Compound	Symmetry	Case	Method	Result	expt.
In<sub>3</sub>GaN<sub>4</sub>	P3m1	-	PBE	unit cell dimension a 3.494 Å; c 11.38 Å; ρ<sub>calc</sub> 6.492 g cm⁻³; nearest-neighbor distance averaged over all atoms 2.099 Å; shortest bond length from N to its first coordination sphere 1.954 Å; largest N–ligand distance in the first coordination shell 2.205 Å	-
Zr2CS MAX phase	P63/mmc	-	r²SCAN	unit cell dimension a 3.429 Å; c 12.20 Å; ρ<sub>calc</sub> 6.059 g cm⁻³; nearest-neighbor distance averaged over all atoms 2.418 Å; shortest bond length from C to its first coordination sphere 2.326 Å; largest C–ligand distance in the first coordination shell 2.326 Å	a = 3.4, c = 12.13 Å (MAX phase), density = 6.2 g/cm³ (theoretical density from lattice parameters)
alpha-SnSe	-	-	rev-vdW-DF2	unit cell dimension a 11.68 Å; length of lattice vector b 4.208 Å; c 4.434 Å; ρ<sub>calc</sub> 6.027 g cm⁻³; nearest-neighbor distance averaged over all atoms 2.778 Å; shortest bond length from Se to its first coordination sphere 2.778 Å	a = 11.516, b = 4.151, c = 4.446 Å (295 K, powder XRD, on the paper's own axes), density = 6.18 g/cm³ (orthorhombic distorted rock salt, 300 K)
Cu<sub>2</sub>InAlTe<sub>4</sub>	I-4	-	PBEsol	unit cell dimension a 6.085 Å; c 12.15 Å; ρ<sub>calc</sub> 5.752 g cm⁻³; nearest-neighbor distance averaged over all atoms 2.592 Å; shortest bond length from Te to its first coordination sphere 2.547 Å; largest Te–ligand distance in the first coordination shell 2.796 Å	-
Al<sub>3</sub>GaO<sub>6</sub>	R3	-	PBE	unit cell dimension a 4.865 Å; c 13.22 Å; ρ<sub>calc</sub> 4.534 g cm⁻³; nearest-neighbor distance averaged over all atoms 1.885 Å	-
Gd<sub>2</sub>Cu<sub>9</sub>Mn<sub>3</sub>P<sub>7</sub>	Pm	-	PBE+U	unit cell dimension a 9.544 Å; length of lattice vector b 3.796 Å; c 9.551 Å; conventional unit cell angle β 120.0 deg	-
KIn<sub>2</sub>CP	P4mm	-0.75% biaxial strain in the (110) plane	r²SCAN	unit cell dimension a 4.293 Å; c 6.852 Å; ρ<sub>calc</sub> 4.099 g cm⁻³; nearest-neighbor distance averaged over all atoms 2.491 Å; shortest bond length from P to its first coordination sphere 2.700 Å; largest P–ligand distance in the first coordination shell 2.700 Å	-
ZnSiS<sub>3</sub>	-	two-dimensional crystal	rev-vdW-DF2	unit cell dimension a 3.478 Å; nearest-neighbor distance averaged over all atoms 2.311 Å; distance between the outermost atomic planes 5.971 Å	-
MgAl2CGe	P3m1	-2.4% uniaxial strain along [0001]	r²SCAN	unit cell dimension a 3.765 Å; c 6.144 Å; ρ<sub>calc</sub> 3.586 g cm⁻³; nearest-neighbor distance averaged over all atoms 2.266 Å; shortest bond length from Mg to its first coordination sphere 2.668 Å; largest Mg–ligand distance in the first coordination shell 2.903 Å	-
CaMnSb<sub>2</sub>	I4/mmm	at 8 GPa	r²SCAN	unit cell dimension a 4.196 Å; c 20.63 Å; ρ<sub>calc</sub> 6.192 g cm⁻³; nearest-neighbor distance averaged over all atoms 2.873 Å	CaMnSb2 (SrZnSb2 type, Pnma) at ambient pressure: density = 5.43 g/cm³ (single crystal, X-ray density, X-ray diffraction)
rock-salt SnAs	Fm-3m	-	PBEsol	unit cell dimension a 5.709 Å; ρ<sub>calc</sub> 6.913 g cm⁻³; nearest-neighbor distance averaged over all atoms 2.854 Å	a = 5.7 Å (rock salt)
ZnS	P6<sub>3</sub>mc	started as P63mc (form 1)	PBEsol	unit cell dimension a 3.789 Å; c 49.52 Å; ρ<sub>calc</sub> 4.205 g cm⁻³; nearest-neighbor distance averaged over all atoms 2.320 Å; min. NN distance for Zn 2.319 Å	a = 3.82, c = 50.08 Å (16-layer polytype, diffraction); ZnS (phase not stated): density = 4.08 g/cm³ (CVD material)
tetragonal Au2ZnGeS4	I-42m, tetragonal	under an applied pressure of 3 GPa	PBEsol	unit cell dimension a 5.289 Å; ρ<sub>calc</sub> 6.791 g cm⁻³; nearest-neighbor distance averaged over all atoms 2.308 Å; shortest bond length from S to its first coordination sphere 2.252 Å; largest S–ligand distance in the first coordination shell 2.444 Å; relative volume variation -3.495 %	-
Mn<sub>2</sub>ZnTe<sub>3</sub>	P-3m1	-	PBEsol	unit cell dimension a 3.905 Å; c 9.945 Å; ρ<sub>calc</sub> 7.055 g cm⁻³; nearest-neighbor distance averaged over all atoms 2.782 Å; shortest bond length from Mn to its first coordination sphere 2.765 Å; largest Mn–ligand distance in the first coordination shell 2.773 Å	-
ScIn<sub>2</sub>GaO<sub>6</sub>	R3	-	PBEsol	unit cell dimension a 5.347 Å; c 14.17 Å; ρ<sub>calc</sub> 6.250 g cm⁻³; nearest-neighbor distance averaged over all atoms 2.043 Å; shortest bond length from Ga to its first coordination sphere 1.970 Å; largest Ga–ligand distance in the first coordination shell 2.087 Å	-
ScGaO<sub>3</sub>	R32	+2.4% biaxial strain in the (0001) plane	PBE	unit cell dimension a 5.325 Å; c 13.81 Å; ρ<sub>calc</sub> 4.779 g cm⁻³; nearest-neighbor distance averaged over all atoms 2.039 Å; shortest bond length from O to its first coordination sphere 2.015 Å; largest O–ligand distance in the first coordination shell 2.243 Å	-
K<sub>2</sub>CdSe<sub>2</sub>O<sub>6</sub>	R-3m	+1% biaxial strain in the (0001) plane	PBE	unit cell dimension a 5.855 Å; c 19.27 Å; ρ<sub>calc</sub> 3.870 g cm⁻³; nearest-neighbor distance averaged over all atoms 1.998 Å; shortest bond length from O to its first coordination sphere 1.731 Å; largest O–ligand distance in the first coordination shell 1.731 Å	unstrained K2CdSe2O6 (R-3m): a = 5.697, c = 18.949 Å (298 K, diffraction)
TaNb<sub>3</sub>As<sub>2</sub>P<sub>2</sub>	Pmm2	-	r²SCAN	unit cell dimension a 3.388 Å; length of lattice vector b 3.396 Å; c 11.61 Å; ρ<sub>calc</sub> 8.344 g cm⁻³; nearest-neighbor distance averaged over all atoms 2.567 Å; shortest bond length from P to its first coordination sphere 2.534 Å	-
Ge9Si	R3m	-	PBEsol	unit cell dimension a 3.992 Å; c 48.83 Å; ρ<sub>calc</sub> 5.040 g cm⁻³; nearest-neighbor distance averaged over all atoms 2.436 Å; shortest bond length from Ge to its first coordination sphere 2.399 Å; largest Ge–ligand distance in the first coordination shell 2.460 Å	-
Sr2ZrRuO6	I4/m	+2.4% uniaxial strain along [001]	PBEsol	unit cell dimension a 5.593 Å; c 8.266 Å; ρ<sub>calc</sub> 5.952 g cm⁻³; nearest-neighbor distance averaged over all atoms 2.117 Å; shortest bond length from Zr to its first coordination sphere 2.056 Å; largest Zr–ligand distance in the first coordination shell 2.114 Å	-
Sn<sub>2</sub>S<sub>3</sub>Se	Ima2	-	PBEsol	unit cell dimension a 7.475 Å; length of lattice vector b 10.46 Å; c 7.351 Å; ρ<sub>calc</sub> 4.769 g cm⁻³; nearest-neighbor distance averaged over all atoms 2.594 Å; shortest bond length from Sn to its first coordination sphere 2.572 Å	-
In<sub>2</sub>Al<sub>2</sub>BN<sub>5</sub>	R3m	at 12 GPa	PBE	unit cell dimension a 3.122 Å; c 39.23 Å; ρ<sub>calc</sub> 5.482 g cm⁻³; nearest-neighbor distance averaged over all atoms 1.811 Å; shortest bond length from N to its first coordination sphere 1.460 Å; largest N–ligand distance in the first coordination shell 2.115 Å	-
Ba3HfTi2O9	Cmmm	-	PBE	unit cell dimension a 5.774 Å; length of lattice vector b 17.32 Å; c 4.108 Å; ρ<sub>calc</sub> 6.711 g cm⁻³; nearest-neighbor distance averaged over all atoms 2.178 Å; shortest bond length from Hf to its first coordination sphere 2.054 Å	-
SnSb<sub>2</sub>Te<sub>4</sub>	-	two-dimensional crystal	r²SCAN	unit cell dimension a 4.345 Å; nearest-neighbor distance averaged over all atoms 3.066 Å; distance between the outermost atomic planes 11.09 Å; shortest bond length from Sb to its first coordination sphere 3.004 Å; largest Sb–ligand distance in the first coordination shell 3.202 Å	-